Computed values

When Hg4SnSeTe4 in R3m is calculated with DFT (LDA), the theoretical band-gap energy is 0.0 eV. In experiments on Ni (fcc, Fm-3m), the saturation moment per atom is 0.6 μB. We ran DFT (r2SCAN) on face-centered cubic nickel (ferromagnetic order) and found that its net magnetic moment μ is 0.7 μ_B/atom. When NbO4Ti in I-4m2 is calculated with DFT (PBE), the atomic volume is 13 Å³/atom. We ran GFN1-xTB (tight binding) on SnSi3 in P3m1 (+1.6% uniaxial strain along [11-20], other dimensions held) and found that its strain energy E_s is 2.152 meV/atom and its uniaxial stress σ (positive in tension) is 1.791 GPa. Experimentally, unstrained YB2 (P6/mmm) has a volume of 11.98 Å³/atom (diffraction). We ran PET-OMAD-S (machine-learned potential) on AlB2-type YB2 in P6/mmm (-1.5% uniaxial strain along [1-100]) and found that its atomic volume is 12 Å³/atom. We ran DFT (PBE) on AlGa2N3 in Cm and found that its atomic volume is 11 Å³/atom. When ordered Ga0.5Al0.5P in Cm is calculated with DFT (LDA), the ΔE_f is -0.5 eV per atom. We ran HSEsol on Ge2HfO8Zr in Cm (using the HfZrTi2O8 cell parameters) and found that its theoretical band-gap energy is 5.1 eV. We ran DFT (PBEsol) on AsMnPV in P3m1 (1.5 GPa) and found that its cell length a is 3.182 Å, its c-axis length is 6.103 Å, its crystallographic density D_x is 6.570 g/cc, its average distance from each atom to its closest neighbor is 2.342 Å, its minimum first-shell distance around V is 2.383 Å and its longest center-to-vertex distance in the V coordination polyhedron is 2.478 Å. We ran rSCAN on ordered W0.75Mo0.25B2 in P3m1 ([0001] axis strained uniaxially by +1.6%) and found that its DOS within ~0.4 eV of E_F is 0.287 states/eV per atom. We ran PET-MAD-S 1.6 (machine-learned potential) on Ag4Al5Cu in P-6m2 ([11-20]–[0001] shear strain: +2.25%) and found that its strain energy E_s is 0.765 meV/atom and its σ_shear is 0.682 GPa. When Hg3Sb2 in Pn-3m is calculated with DFT (PBEsol) (remark: doubtful), the DOS within ~0.2 eV of E_F is 0.448 states/eV per atom. Measurements on unstrained RbBr (Fm-3m) find a band gap of 7.7 eV (single crystal). We ran PBE0@PBE on rock-salt RbBr in Fm-3m (+2% biaxial strain in the (001) plane) and found that its theoretical band-gap energy is 6.1 eV. When C2Hf2NTi in I4mm ([110] axis strained by -4.5%, remaining dimensions unchanged) is calculated with DFT (PBEsol), the DOS within ~0.2 eV of E_F is 0.230 states/eV per atom, the strain energy E_s is 50.13 meV/atom and the uniaxial stress σ (positive in tension) is -34.18 GPa. We ran DFT (PBE) on ordered HgS0.5Se0.5 in P-4m2 (remark: without LO-TO splitting) and found that its ω_max(Γ) is 209 1/cm. We ran DFT (PBEsol) on Ni2PdPt in R3m and found that its crystallographic density D_x is 13.51 g/cc, its average distance from each atom to its closest neighbor is 2.503 Å, its cell length a is 2.657 Å, its c-axis length is 25.26 Å and its mean distance between the platinum site and the 12 closest atoms is 2.686 Å. We ran hybrid DFT (HSE06) on CoLa2O6Sn in Fm-3m and found that its theoretical band-gap energy is 0.0 eV. When ordered Ni2Ge0.5Si0.5 in Pmn21 is calculated with DFT (PBEsol), the atomic volume is 11 Å³/atom. In the lab, GaAs (F-43m) shows a Debye temperature of 344 K (0 K). When rock-salt GaAs in Fm-3m is calculated with PET-OMat-S (machine-learned potential), the Debye temperature from elastic constants is 218.4 K. When CaMn2S3 in P-3m1 is calculated with DFT (PBEsol), the net magnetic moment μ is 1.6 μ_B/atom. We ran DFT (LDA) on AlCuMoW in F-43m and found that its theoretical band-gap energy is 0.0 eV. When CsLiTa2O6 in Pmm2 is calculated with MACE-MPA-0 (machine-learned potential) (remark: doubtful: it relaxed to a cell whose proportions differ from the given one's by over 8%), the atomic volume is 20 Å³/atom. When CoCr4CuO8 in F-43m is calculated with MACE-MPA-0 (machine-learned potential) (remark: not the ground state), the longitudinal sound velocity v_l (polycrystalline) is 6.402 km/s, the transverse wave speed c_T in a polycrystalline solid is 2.911 km/s and the Debye temperature from elastic constants is 442.7 K. We ran PW91 on ClCu3S3Te in R3m (biaxially strained by +1% in the (11-20) plane, cell otherwise fixed) and found that its electron effective mass is 0.37 mₑ. We ran DFT (LDA) on CdSeTeZn in Pmm2 ((001) in-plane biaxial strain of +1%) and found that its theoretical min. direct gap is 0.531 eV. We ran DFT (PBEsol) on NaLiCr2F8 in Immm (+0.8% biaxial strain in the (100) plane) and found that its net magnetic moment μ is 0.5 μ_B/atom. We ran revTPSS on ScSi2Sn2Sr in Amm2 (biaxially strained by -1.5% in the (001) plane, cell otherwise fixed) and found that its DOS within ~0.2 eV of E_F is 0.424 states/eV per atom. We ran DFT (LDA) on a sheet of MoSSe (remark: doubtful) and found that its electron affinity is 4.5 eV. When C2CoCu in Amm2 (4.5 GPa) is calculated with DFT (PBE) (remark: doubtful: the run may have ended in a false, metastable or unconverged electronic or spin state), the DOS within ~0.2 eV of E_F is 0.569 states/eV per atom and the average Fermi velocity is 2.940 10⁵ m/s. When AlGaInN4Sc in Imma ((010) in-plane biaxial strain of +0.8%) is calculated with DFT (PBEsol), the strain energy E_s is 1.815 meV/atom and the direction-averaged in-plane stress σ_ip (positive for tension) is 3.700 GPa. We ran DFT (r2SCAN) on Al2NP in P3m1 and found that its bulk modulus B is 122 GPa. When ZnTe (F-43m) is measured, the longitudinal speed of sound is 3.8 km/s (298 K) and the Debye temperature is 226 K (sphalerite, 0 K). We ran PET-OMAD-S (machine-learned potential) on zinc-blende ZnTe and found that its longitudinal sound velocity v_l (polycrystalline) is 3.745 km/s, its transverse wave speed c_T in a polycrystalline solid is 2.022 km/s and its Debye temperature from elastic constants is 221.2 K.